First-principles data

C₄H₇BrINS₂ (Cc), -4.5% axial strain in the [100] direction | M08-HX | calculated direct gap Eg,dir 5.977 eV
AgZn2GaO4 (I-42m), at 16 GPa | HSEsol | calculated direct gap Eg,dir 2.261 eV
ZrGa₆ (Fm3̄m) | PET-MAD-S 1.6 (machine-learned potential) | G_VRH 45.08 GPa | VRH-averaged elastic modulus E 112.2 GPa | single-crystal elastic constant C11 131.7 GPa | single-crystal elastic constant C12 43.59 GPa | single-crystal elastic constant C44 45.77 GPa | isotropic Poisson ratio (VRH) 0.244
FrNa₂LiCu₂P₂ (C2/m), at 1 gigapascals | HSE06 | calculated direct gap Eg,dir 1.217 eV | median optical transition energy E_med 3.837 eV
CoPt3Ni4 (P4/mmm) | SevenNet-l3i5 (machine-learned potential) (remark: without LO-TO splitting) | top zone-centre optical mode 276 cm⁻¹
CsAuZnSe₂ (Cmme) | MACE-MPA-0 (machine-learned potential) | G_VRH 7.89 GPa | VRH-averaged elastic modulus E 20.47 GPa | isotropic Poisson ratio (VRH) 0.297 | vL (polycrystal) 2.160 km/s | polycrystalline shear wave velocity 1.161 km/s | θD^el 122.4 K
Cs₂SCl₄Br₂ (I4/mmm) | r2SCAN | formation enthalpy -1.17 eV/atom
C₈H₇AsO₂ (P2₁) | PBE0+SOC | calculated energy gap 4.28 eV
CaCrRh₂ (P4/mmm), at 12 gigapascals | PBEsol | magnetization M 0.47 Bohr magnetons per atom
chromium monosilicide (P2₁/c), -3% axial strain in the [100] direction | MACE-MPA-0 (machine-learned potential) | strain energy 7.152 meV/atom | uniaxial stress (tension positive) -5.974 GPa
MnFe₃Ni₁₂ (P4/mmm), +0.5% axial strain in the [110] direction | PBEsol | unit cell dimension a 3.504 Å | lattice parameter c 13.93 Å | density 8.994 g cm⁻³ | average nearest-neighbor distance ⟨dNN⟩ 2.458 Å | shortest Ni–X distance (X in the first shell) 2.448 Å | longest center-to-vertex distance in the Ni coordination polyhedron 2.496 Å
ordered CdSe₀.₇₅Te₀.₂₅ (Cm), +1.2% (100) biaxial strain | MACE-MPA-0 (machine-learned potential) | strain energy 1.978 meV/atom | mean biaxial stress (tension positive) 0.820 GPa
Ta₅Bi (Cmmm) | BEEF-vdW | calculated energy gap 0.00 eV
TiPt2S5Se (P3m1), +1% biaxial strain in the (0001) plane | rev-vdW-DF2 | DOS near EF (about ±0.2 eV) 0.164 states/eV per atom | strain energy 1.967 meV/atom | mean biaxial stress (tension positive) 1.689 GPa
Co₃Pd₂ (P4/mmm), at the lattice parameters of Co₃Ni₂ | PBEsol+SOC | DOS near EF (about ±0.2 eV) 0.961 states/eV per atom | largest atomic spin magnetic moment 1.720 μ_B | maximum absolute local orbital moment 0.082 μ_B
TiCo (Pm-3m), -2.4% uniaxial strain along [111] | vdW-DF | DOS near EF (about ±0.2 eV) 1.141 states/eV per atom | avg. Fermi velocity vF 3.033 10⁵ m/s | spin polarization near the Fermi level 18.64 % | strain energy 4.427 meV/atom | uniaxial stress (tension positive) -4.208 GPa
ordered Cr₂Al₀.₅Ga₀.₅ (Cmmm) | r2SCAN | DOS near EF (about ±0.2 eV) 0.761 states/eV per atom
indium(I) selenide (C2/m), -2.4% (100) biaxial strain | PBEsol | unit cell dimension a 12.09 Å | b lattice parameter 4.243 Å | lattice parameter c 7.770 Å | density 6.542 g cm⁻³ | average nearest-neighbor distance ⟨dNN⟩ 2.808 Å | shortest Se–X distance (X in the first shell) 2.767 Å [expt.: unstrained In2Se (phase not stated): density = 6.17 g/cm³]
Co₅CuTi₆ (Cmmm) | PBEsol | unit cell dimension a 4.166 Å | b lattice parameter 12.51 Å | lattice parameter c 5.939 Å | density 6.927 g cm⁻³ | average nearest-neighbor distance ⟨dNN⟩ 2.541 Å | shortest Ti–X distance (X in the first shell) 2.532 Å
C₁₄H₁₈Br₂At₂N₂ (P1̄) | PBEsol | static dielectric constant κ 4.5
PbHgSe₂ (Amm2), at 4 gigapascals | LDA (VWN) | DOS near EF (about ±0.2 eV) 0.331 states/eV per atom | avg. Fermi velocity vF 4.568 10⁵ m/s
CaCuAs (P6̄m2) | PET-OMAD-S (machine-learned potential) | cell volume per atom 19.7 A^3/atom
MnNi5P (P4/mmm) | r2SCAN | magnetization M 0.63 Bohr magnetons per atom
CuIrI6 (C2/m) | SG4 (remark: doubtful: it includes the strain energy of another functional's geometry) | formation enthalpy -0.20 eV/atom
TiNbC (P3m1), ordered, space group P3m1, 25% unlike pairs | r2SCAN+rVV10 (remark: doubtful: it includes the strain energy of another functional's geometry) | formation enthalpy -0.67 eV/atom
SrC4O4 (I41/amd) | PBEsol (remark: doubtful) | hole effective mass (harmonic mean over directions) 2.928 mₑ
bcc SF6 (Im-3m), at 8 GPa | r2SCAN+D3(BJ) (remark: doubtful: the pseudopotential, basis or grid may have caused an error) | cell volume per atom 10.7 A^3/atom [expt.: SF6 (C2/m) at ambient pressure: volume = 12.64 Å³/atom (diffraction)]
ordered Zr₀.₂Ti₀.₈S₂ (P3̄m1) | HISS | calculated energy gap 1.18 eV
rutile ruthenium dioxide, +6.75% [100]/[001] shear strain | PBEsol (remark: doubtful: two programs disagree under PBEsol) | optical reflectance for 589 nm light 34.04 % | extinction coefficient k at 589 nm 1.272 | extinction coefficient k at 193 nm 1.273
AlB2-type CrB2 (P6/mmm) | MACE-MPA-0 (machine-learned potential) | cell volume per atom 7.5 A^3/atom [expt.: volume = 7.82 Å³/atom (diffraction)]
TiVPtSe₆ (Cm) | vdW-DF-cx | magnetization M 0.11 Bohr magnetons per atom
RhCo₂Ru₂Al₅ (P4/mmm) | HSE06 | G_VRH 135.4 GPa | VRH-averaged elastic modulus E 334.6 GPa | single-crystal elastic constant C11 387.8 GPa | single-crystal elastic constant C12 107.1 GPa | single-crystal elastic constant C13 128.3 GPa | single-crystal elastic constant C33 393.8 GPa